DFT results

DFT-r2SCAN gives TaFe2Ru [F-43m] a ΔE_f of -0.15 eV atom⁻¹.

DFT-r2SCAN gives CrTl3S4 [I-43m, no. 217] a density of 6.19 g/cm^3, an energy above the convex hull of competing phases of 57 meV per atom, an atomisation energy per atom of 3.23 eV atom⁻¹ and a density of states at the Fermi energy of 0.19 per eV per atom.

DFT-r2SCAN predicts that AgMgF5 [P21/m] has a volume of 14.4 Å³ per atom.

DFT-PBE predicts that Ba3Sb [Pm-3m, no. 221] has a volume of 42.0 Å³ per atom.

a Pourbaix diagram (r²SCAN+rVV10, with tabulated energies of ions and oxides) gives IrSbTe [P213, no. 198] a maximum fraction of atoms other than O and H dissolved or released as gas at pH 1 between −0.7 and 0.7 V of 33 %, a volume of oxygen-bearing solid products relative to the original volume at the maximum Pourbaix decomposition energy (pH 1, −0.7 to 0.7 V) of 0.6 and a worst-case Pourbaix instability (pH = 1, E = −0.7 to 0.7 V) of 0.47 eV atom⁻¹.

DFT-r2SCAN gives CoMgLi2N2 [I-42d, no. 122] a density of 3.59 g/cm^3, an energy above the convex hull of competing phases of 97 meV per atom and an atomisation energy per atom of 3.62 eV atom⁻¹.

DFT-r2SCAN gives NbSbO4F2 [I212121, no. 24] a density of 3.63 g/cm^3 and an atomisation energy per atom of 5.14 eV atom⁻¹.

DFT-r2SCAN gives Mo4NiB3 [I4/mcm] a ΔE_f of -0.39 eV atom⁻¹.